Calculated properties

At the PBEsol level, InGaN2 (space group P3m1) (-3% biaxial strain in the (0001) plane) shows a calculated energy gap of 0.2 eV. When In0.5Ga0.5N (alloy, wurtzite, P63mc) is measured, the band gap is 1.75 eV (film, 295 K, optical absorption).
At the PBE0@PBE level, CdMgS2 (space group P3m1, #156) (uniaxial [0001] strain of +1.5%) shows a calculated energy gap of 3.6 eV.
According to PBEsol, In3TiN4 (space group Pm-3m, #221) has a calculated energy gap of 0.0 eV.
At the PBE0 level, RuSe2 (space group Pnnm, #58) (remark: doubtful: the step to a band edge, which was taken from another method's bands, may not hold here) shows a calculated energy gap of 2.0 eV. When RuSe2 (Pa-3) is measured, the band gap is 0.9 eV.